Simulation summary

compound & symmetry & system & measured & functional & remark & result \\
\hline
SrLaI₅ & C2/c & - & - & DFT-PBEsol & - & mean atomic volume 37.3 Å3/atom \\
wurtzite GaAs & - & -1.5% (112̄0) biaxial strain & GaAs (P63mc): highest zone-centre phonon 267 cm⁻¹ (nanostructure, Raman scattering at room temperature) & DFT-r2SCAN & without LO-TO splitting & highest phonon wavenumber at q = 0 (without LO–TO splitting) 274 cm^-1 \\
CuAl6Si2 & P-62m & - & - & MS-B86bl & - & density of states within about 0.2 eV of the Fermi energy 0.354 states/eV per atom \\
PbTiO₃ & C2/m & - & PbTiO3 (P4mm): volume 12.62 Å³/atom (298 K, diffraction) & N12 & - & mean atomic volume 13.7 Å3/atom \\
CaMg₃Se₄ & Cm & 1 GPa & - & DFT-r2SCAN & - & mean atomic volume 25.8 Å3/atom \\
PbSn₂ZnS₄ & Cm & -3% (100) biaxial strain & - & DFT-r2SCAN & - & length of lattice vector a 16.09 Å; lattice parameter b 3.852 Å; cell parameter along the c axis 6.692 Å; calculated density 5.295 g/cc; average nearest-neighbor distance ⟨dNN⟩ 2.475 Å; minimum distance from Pb to its nearest neighbors 2.705 Å \\
AgCuGa₂Se₄ & I4̄ & 6 GPa & - & DFT (LDA) & - & computed minimum direct band gap 0.381 eV \\
Ti2AlSi & P4/mmm & - & - & DFT-r2SCAN & - & enthalpy of formation -0.53 eV atom⁻¹ \\
Mg₃Zr & P6̄m2 & - & - & DFT (LDA) & - & mean atomic volume 20.9 Å3/atom \\
Ti₂Si & Immm & - & - & DFT-HSE06 & - & density of states within about 0.2 eV of the Fermi energy 0.441 states/eV per atom; average band velocity magnitude at EF 3.775 10⁵ m/s \\
Rb₃LuBr₄Cl₂ & P1̄ & - & - & r²SCAN+D4 & doubtful & harmonic average of the effective mass of holes over crystal directions 5.325 m0 \\
InAl3N2As2 & Cm & on the lattice of GaAl3N2As2 & - & DFT-PBEsol & - & softest optical mode frequency at q = 0 (negative if unstable) -38.15 cm^-1 \\